Calculated properties

Calculations on Au2AgIn2Sn (space group R3m) (-3.6% biaxial strain in the (0001) plane) with r²SCAN yield a volume of 22.5 Å³ per atom. Calculations on tetragonal Hf₃NbO₈ (space group P4̄m2, #115) with r²SCAN yield a volume of 10.8 Å³ per atom. Calculations on Tl2MgFCl3 (space group Immm) with HSE yield a volume of 24.9 Å³ per atom. With r²SCAN, we obtain for orthorhombic SrCu₃InO₄ (space group Ama2, #40) a volume of 13.5 Å³ per atom. Calculations on monoclinic C₃₀H₁₀F₆N₂O₄S₂ (space group P2₁/c, #14) (under 2 GPa) with rVV10 yield a volume of 9.9 Å³ per atom. When C30H10F6N2O4S2 (P21/c) at ambient pressure is measured, the volume is 11.15 Å³/atom (296 K, diffraction). Calculations on orthorhombic C₂H₆Br₅SeTa (space group Cmc2₁, #36) ((100)-plane biaxial strain: +0.8%) with HSE06+D3(BJ) yield a volume of 19.4 Å³ per atom. With r²SCAN, we obtain for rhombohedral Pb₆CdSTe₆ (space group R3m, #160) ((0001)-plane biaxial strain: -0.5%) a volume of 32.4 Å³ per atom. With r²SCAN, we obtain for orthorhombic indium monosulfide a volume of 24.6 Å³ per atom. In experiments on InS (Pnnm), the volume is 23.29 Å³/atom (diffraction). Calculations on triclinic Pb₂Cd₂SnSe₅ (space group P1̄, #2) (under 4 GPa) with PET-MAD-S 1.6 (machine-learned potential) yield a volume of 24.7 Å³ per atom. With optB88-vdW, we obtain for orthorhombic CrFeH (space group Pmma, #51) ((100)-plane biaxial strain: +1.5%) a volume of 8.1 Å³ per atom. With PET-OMat-S (machine-learned potential), we obtain for orthorhombic AgCu₂GaTe₄ (space group Amm2, #38) a volume of 28.3 Å³ per atom. With PET-OMat-S (machine-learned potential), we obtain for trigonal InBP₂ (space group P3m1, #156) ((0001)-plane biaxial strain: -0.75%) a volume of 17.9 Å³ per atom. With PET-OMat-S (machine-learned potential), we obtain for karelianite (vanadium sesquioxide) (under 6 GPa) a volume of 10.4 Å³ per atom. In the lab, V2O3 (R-3c) at ambient pressure shows a volume of 9.88 Å³/atom (diffraction). Calculations on monoclinic IrCu₃ (space group C2/m, #12) ((001)-plane biaxial strain: +2%) with r²SCAN yield a volume of 12.5 Å³ per atom. With HSE, we obtain for rhombohedral SbInF₆ (space group R3̄, #148) ((0001)-plane biaxial strain: -1.5%) (remark: doubtful: it relaxed to a cell whose proportions differ from the given one's by over 8%) a volume of 18.3 Å³ per atom. Calculations on trigonal Ga₃AlNAs₃ (space group P3m1, #156) with r²SCAN yield a volume of 19.9 Å³ per atom.